CrIrTeO₆ (P4₂nm) / HSE06 hybrid DFT / site magnetic moment (max.): 2.43 μ_B / saturation magnetic polarisation J_s: 0.00 T / energy change from FM to the most stable non-FM ordering: -2 meV per magnetic atom
CoCr(BO3)2 (R-3) / r²SCAN+U / site magnetic moment (max.): 2.46 μ_B / saturation magnetic polarisation J_s: 0.00 T / energy change from FM to the most stable non-FM ordering: -11 meV per magnetic atom
Bi2MgCo2O8 (C2/m) / r²SCAN+U / site magnetic moment (max.): 2.58 μ_B / saturation magnetic polarisation J_s: 0.00 T / energy change from FM to the most stable non-FM ordering: -10 meV per magnetic atom
strontium pernitride (I4/mmm) / r²SCAN+rVV10 / site magnetic moment (max.): 0.26 μ_B / saturation magnetic polarisation J_s: 0.00 T / modulus of the electron spin polarization P(E_F): 0.00 % / energy change from FM to the most stable non-FM ordering: -59.6 meV per magnetic atom
manganese aluminum oxide (P4₁22) / r²SCAN+U / site magnetic moment (max.): 4.15 μ_B / saturation magnetic polarisation J_s: 0.00 T / energy change from FM to the most stable non-FM ordering: -66 meV per magnetic atom [experimental value: MnAl2O4 (spinel, Fd-3m): ordered moment 3.3 μB (for Mn, neutron diffraction)]
Tb₂Fe₃Al (P6₃/mmc) / r2SCAN meta-GGA (remark: 4f moments left out) / site magnetic moment (max.): 2.60 μ_B / saturation magnetic polarisation J_s: 0.00 T / modulus of the electron spin polarization P(E_F): 0.00 % / energy change from FM to the most stable non-FM ordering: -102 meV per magnetic atom
Ca₅MnCl₁₂ (C2/m) / r²SCAN+U+rVV10 (remark: the magnetic order is undecided) / site magnetic moment (max.): 4.53 μ_B / saturation magnetic polarisation J_s: 0.12 T / energy change from FM to the most stable non-FM ordering: 0.0 meV per magnetic atom
nickel dinitrate (P2₁/c) / r²SCAN+U / site magnetic moment (max.): 1.71 μ_B / saturation magnetic polarisation J_s: 0.00 T / energy change from FM to the most stable non-FM ordering: -1 meV per magnetic atom
Li₃W₂O₇ (Cmc2₁) / r²SCAN+rVV10 (remark: the magnetic order is undecided) / site magnetic moment (max.): 0.06 μ_B / saturation magnetic polarisation J_s: 0.03 T / modulus of the electron spin polarization P(E_F): 41 % / energy change from FM to the most stable non-FM ordering: 1 meV per magnetic atom
BiNF (R3m) / r²SCAN+rVV10 / site magnetic moment (max.): 0.21 μ_B / saturation magnetic polarisation J_s: 0.00 T / modulus of the electron spin polarization P(E_F): 0.00 % / energy change from FM to the most stable non-FM ordering: -13 meV per magnetic atom
Cr4C3N (P-6m2) / r2SCAN meta-GGA (remark: the magnetic order is undecided) / site magnetic moment (max.): 0.07 μ_B / saturation magnetic polarisation J_s: 0.00 T / modulus of the electron spin polarization P(E_F): 0.00 % / energy change from FM to the most stable non-FM ordering: -0.8 meV per magnetic atom
MgMnNiAl (F-43m) / r2SCAN meta-GGA / site magnetic moment (max.): 3.73 μ_B / saturation magnetic polarisation J_s: 0.83 T / modulus of the electron spin polarization P(E_F): 100 % / energy change from FM to the most stable non-FM ordering: 214 meV per magnetic atom
MnGe₃O₈ (Immm) / r2SCAN meta-GGA / site magnetic moment (max.): 2.47 μ_B / saturation magnetic polarisation J_s: 0.00 T / energy change from FM to the most stable non-FM ordering: -9 meV per magnetic atom
MnSnGeO₅ (Pnma) / r²SCAN+U / site magnetic moment (max.): 4.25 μ_B / saturation magnetic polarisation J_s: 0.00 T / energy change from FM to the most stable non-FM ordering: -7.7 meV per magnetic atom
CaFeN (P4/mmm) / r2SCAN meta-GGA / site magnetic moment (max.): 2.28 μ_B / saturation magnetic polarisation J_s: 0.00 T / modulus of the electron spin polarization P(E_F): 0.00 % / energy change from FM to the most stable non-FM ordering: -394 meV per magnetic atom
Ba₃PbRuO₆ (R-3c) / r2SCAN meta-GGA / site magnetic moment (max.): 1.09 μ_B / saturation magnetic polarisation J_s: 0.00 T / energy change from FM to the most stable non-FM ordering: -2 meV per magnetic atom
Ca₃AlO (Pm-3m) / r2SCAN meta-GGA (remark: the magnetic order is undecided) / site magnetic moment (max.): 0.20 μ_B / saturation magnetic polarisation J_s: 0.05 T / modulus of the electron spin polarization P(E_F): 1 %
Mg₃VO₄ (I4/mmm) / r²SCAN+U / site magnetic moment (max.): 2.20 μ_B / saturation magnetic polarisation J_s: 0.00 T / energy change from FM to the most stable non-FM ordering: -75 meV per magnetic atom
Ni₁₂O₁₃ (R-3) / r2SCAN meta-GGA / site magnetic moment (max.): 1.54 μ_B / saturation magnetic polarisation J_s: 0.00 T / modulus of the electron spin polarization P(E_F): 0.00 % / energy change from FM to the most stable non-FM ordering: -93 meV per magnetic atom
FeO2 (I-42d) / r²SCAN+U / site magnetic moment (max.): 2.98 μ_B / saturation magnetic polarisation J_s: 0.00 T / energy change from FM to the most stable non-FM ordering: -148 meV per magnetic atom
L10 iron palladium (P4/mmm) / r2SCAN meta-GGA / site magnetic moment (max.): 3.27 μ_B / saturation magnetic polarisation J_s: 1.49 T / modulus of the electron spin polarization P(E_F): 59 % / energy change from FM to the most stable non-FM ordering: 88 meV per magnetic atom [experimental value: ordered moment 3.01 μB (for Fe, extrapolated from room temperature to 0 K, by neutron diffraction); FePd (L1_0, P4/mmm): saturation magnetisation 1.382 T (298 K)]
CaCoH₃ (Pm-3m) / r2SCAN meta-GGA / site magnetic moment (max.): 1.42 μ_B / saturation magnetic polarisation J_s: 0.00 T / energy change from FM to the most stable non-FM ordering: -325 meV per magnetic atom
Fe4Ni5Zn (P4/m) / r2SCAN meta-GGA / site magnetic moment (max.): 2.97 μ_B / saturation magnetic polarisation J_s: 1.51 T / modulus of the electron spin polarization P(E_F): 46 % / energy change from FM to the most stable non-FM ordering: 83 meV per magnetic atom
Ti6MnFe14Si7 (R-3) / r2SCAN meta-GGA / site magnetic moment (max.): 2.85 μ_B / saturation magnetic polarisation J_s: 0.11 T / modulus of the electron spin polarization P(E_F): 100 % / energy change from FM to the most stable non-FM ordering: 9 meV per magnetic atom
YFeCoSi₂ (I-4m2) / r2SCAN meta-GGA / site magnetic moment (max.): 0.80 μ_B / saturation magnetic polarisation J_s: 0.04 T / modulus of the electron spin polarization P(E_F): 11 %
SrMgIr₂O₆ (P-31m) / r2SCAN meta-GGA / site magnetic moment (max.): 0.50 μ_B / saturation magnetic polarisation J_s: 0.00 T / energy change from FM to the most stable non-FM ordering: -7 meV per magnetic atom
ScTi(BO₃)₂ (P2₁/c) / HSE06 hybrid DFT (remark: the magnetic order is undecided) / site magnetic moment (max.): 0.74 μ_B / saturation magnetic polarisation J_s: 0.12 T / energy change from FM to the most stable non-FM ordering: 0.0 meV per magnetic atom
Ti₄MoAl (P3m1) / r2SCAN meta-GGA / site magnetic moment (max.): 1.24 μ_B / saturation magnetic polarisation J_s: 0.40 T / modulus of the electron spin polarization P(E_F): 6 % / energy change from FM to the most stable non-FM ordering: 13 meV per magnetic atom
Rb₈AuIn₁₁ (R-3c) / r2SCAN meta-GGA (remark: the magnetic order is undecided) / site magnetic moment (max.): 0.01 μ_B / saturation magnetic polarisation J_s: 0.01 T / modulus of the electron spin polarization P(E_F): 4 %
ZrCo₂H₄ (Fd-3m) / r2SCAN meta-GGA / site magnetic moment (max.): 0.85 μ_B / saturation magnetic polarisation J_s: 0.44 T / modulus of the electron spin polarization P(E_F): 100 % / energy change from FM to the most stable non-FM ordering: 72 meV per magnetic atom
Sr₂VWO₆ (P4/mmm) / r2SCAN meta-GGA / site magnetic moment (max.): 1.35 μ_B / saturation magnetic polarisation J_s: 0.01 T / modulus of the electron spin polarization P(E_F): 22 % / energy change from FM to the most stable non-FM ordering: -77 meV per magnetic atom
Fe₅Co₄Al (R3m) / r2SCAN meta-GGA / site magnetic moment (max.): 2.98 μ_B / saturation magnetic polarisation J_s: 2.02 T / modulus of the electron spin polarization P(E_F): 32 % / energy change from FM to the most stable non-FM ordering: 65 meV per magnetic atom